Simulation summary

Compound; Space group; Case; Functional; Remark; Result; experimental value
Ba₂N₂F; C2/c; -; DFT-r2SCAN; -; volume 19.8 Å³ per atom; -
VPd; Pnma; -; DFT-PBEsol; -; bulk modulus 217 GPa; -
ScZrTaO₆; P4₂nm; neutral Zr on the Ta site (ZrTa), 36-atom cell, chemical potentials of the pure elements; DFT-r2SCAN; -; defect formation energy 1.38 eV; -
MnGaSn; -; (001) slab, ca. 12 Å thick, outermost tin exchanged for indium; HISS; doubtful; work function 4.50 eV; -
La₂AgIr₃Ge₄; C222; Mn atom occupying an Ir lattice site (MnIr) (4-fold site), 1/9 substitution; DFT-PBEsol; -; substitution energy 0.80 eV; -
Mg3Y2; P4/mmm; -; DFT-PBEsol; without LO-TO splitting; top optical phonon 232 cm⁻¹; -
ordered SnGe₀.₅Si₁.₅C; Pmm2; -; WC; doubtful: it includes the strain energy of another functional's geometry; energy of mixing from Ge3Si3C2 and Sn3Si3C2 in the Pmm2 structure 56.77 meV/atom; -
Hf₂Ti₂C₃N; R3̄m; -; DFT-PBEsol; -; lowest optical phonon at the zone centre (negative if imaginary) 112.7 cm⁻¹; -
ZrSnS₄; C2/m; neutral interstitial Sn (Snᵢ), 36 atoms per supercell; DFT (LDA); -; theoretical gap between filled and empty levels 0.000 eV; -
W₈Mo(110); I4/mmm; 20.0 Å thick film; DFT-r2SCAN; -; surface energy 3.54 J/m²; -
Fe₄CoGa(101); P4/mmm; 10.8 Å thick film; HSE12s; doubtful: it includes the strain energy of another functional's geometry; surface energy 1.59 J/m²; -
Ag₂BiO₃; Pnn2; Zn atom occupying an Ag lattice site (ZnAg) (3-fold site), 1/8 substitution; DFT-HSE06; -; "theoretical widest gap near the Fermi level 1.294 eV; theoretical gap between filled and empty levels 0.660 eV; net spin moment of the cell 1 μB; largest spin moment on one atom 0.177 μB"; undoped Ag2BiO3 (orthorhombic Pnn2): band gap 1.25 eV (ceramic, spectroscopic ellipsometry)